Simulation summary

HISS gives a (001) slab of LaAu₄ intermetallic (I4/mmm, #139) (4.8 Å thin film) (remark: doubtful: it includes the strain energy of another functional's geometry) a surface energy of 0.9 J/m².
r2SCAN predicts that MgCu2O3 (Pmmn) has a lattice parameter along the a axis of 4.021 Å, a lattice parameter b of 9.350 Å, a unit cell dimension c of 3.179 Å, a mass density of 5.540 g cm⁻³, a mean nearest-neighbor separation of 1.928 Å and a mean Cu–neighbor distance (4 nearest neighbors) of 1.963 Å. Measurements on it find a = 4, b = 9.35, c = 3.19 Å (diffraction, on the paper's own axes).
HSE06 predicts that Sb substituting for Bi in Pd5ZnBi (P4/mmm) (1 in 4) has a density of states within about 0.4 eV of the Fermi energy of 0.294 states/eV per atom.
PBEsol gives a (110) slab of PtAuGa₂ intermetallic (Pmc2₁, #26) (9.3 Å thin film) an electron work function of 4.3 eV.
PBEsol gives mercury incorporated on the zinc sublattice (Hg_{Zn}) (site 3 of 3) in Ba₄PdZn₃ intermetallic (Pmm2, #25) (substituted fraction x = 1/12) a density of states within about 0.4 eV of the Fermi energy of 0.843 states/eV per atom.
PBEsol gives a (010) slab of magnesium mercury zinc sulfide MgHgZnS₃ (Imm2, #44) (8.0 Å thin film) an E_vac − E_VBM of 5.8 eV.
WC gives ordered In₀.₅Al₀.₅As₀.₅Sb₀.₅ (11-20) (P3m1, #156) (10.8 Å thin film) an electron affinity χ of 3.8 eV.
HSE06 predicts that the (001) surface of Pd2Ge3 (Pnma) (12.6 Å film) has a calculated band gap of 0.0 eV.
r2SCAN predicts that inverse perovskite Ba₃PbO has a cell volume per atom of 33 Å^3/atom. In the lab, it shows a volume of 32.54 Å³/atom (diffraction).
MACE-MPA-0 (machine-learned potential) predicts that LiRuO3 (C2/m) has a formation enthalpy of -1.4 eV atom⁻¹.
r2SCAN gives indium incorporated on the molybdenum sublattice (In_{Mo}) (site 2 of 2) in Mo₂Si₅C₇ (R3m, #160) (x_In = 25%) a density of states within about 0.4 eV of the Fermi energy of 0.209 states/eV per atom.
PBEsol gives InGa3Al2P6 (C2) a calculated smallest valence-to-conduction band gap at the same k-point of 1.498 eV.
MACE-MPA-0 (machine-learned potential) predicts that SrLa5Ag6 (Cmmm) has a Voigt–Reuss–Hill shear modulus of 17.13 GPa, a polycrystalline Young's modulus (Hill) of 45.53 GPa, a Poisson's ratio (Voigt–Reuss–Hill average) of 0.329, a vL (polycrystal) of 3.105 km/s, a polycrystalline transverse sound velocity of 1.568 km/s and a Debye temperature from elastic constants of 171.6 K.
r2SCAN predicts that LaIr intermetallic (P6₃/mmc, #194) has a lattice parameter along the a axis of 4.480 Å and a unit cell dimension c of 5.771 Å.
LDA gives a neutral O interstitial in Ti5Si3N (P63/mcm) (36-atom cell, from the pure elements) (remark: doubtful: it includes the strain energy of another functional's geometry) a defect formation enthalpy ΔHf of -2.9 eV.
r²SCAN+SOC gives ordered Ag₅ZnAs₀.₅P₀.₅ (I4/mmm, #139) a cell volume per atom of 18 Å^3/atom.
r²SCAN+SOC predicts that a (11-20) slab of Ti₂Ru₄PtAl₃ intermetallic (R3m, #160) (6.4 Å thin film) has a density of states within about 0.2 eV of the Fermi energy of 0.595 states/eV per atom.
HSEsol gives Pt substituting for Rh in Ti3IrRhIn3 (P3) (1 in 6) a density of states within about 0.4 eV of the Fermi energy of 0.338 states/eV per atom.
PBEsol predicts that a neutral tellurium monovacancy (V_{Te}) (site 1 of 2) in Y₈BTe₄S₃ (R-3m, #166) (32-atom simulation cell, with respect to the elemental phases) has a defect formation enthalpy ΔHf of 3.6 eV.
rev-vdW-DF2 predicts that a two-dimensional (2D) nanosheet of ordered W₀.₅Mo₀.₅O₃ (Pm, #6) (1L) (remark: doubtful) has an electron affinity χ of 7.2 eV.
PBEsol gives strontium incorporated on the barium sublattice (Sr_{Ba}) (site 2 of 2) in barium bismuth oxide Ba₂Bi₂O₇ (Imma, #74) (substituted fraction x = 1/8) a ΔE_sub of 0.0 eV.
SCAN+rVV10 gives Be substituting for Pd in Pd3In (Pm-3m) (1 in 24) a density of states within about 0.4 eV of the Fermi energy of 0.563 states/eV per atom.
HSE06 predicts that gold incorporated on the tin sublattice (Au_{Sn}) in Ni3Sn-type Mn₃Sn (substituted fraction x = 1/6) (remark: doubtful: it includes the strain energy of another functional's geometry) has a ΔE_sub of -0.9 eV.
HISS predicts that UAsS (001) (P4/nmm, #129) (7.9 Å thin film) (remark: doubtful: it includes the strain energy of another functional's geometry) has a surface energy of 0.2 J/m².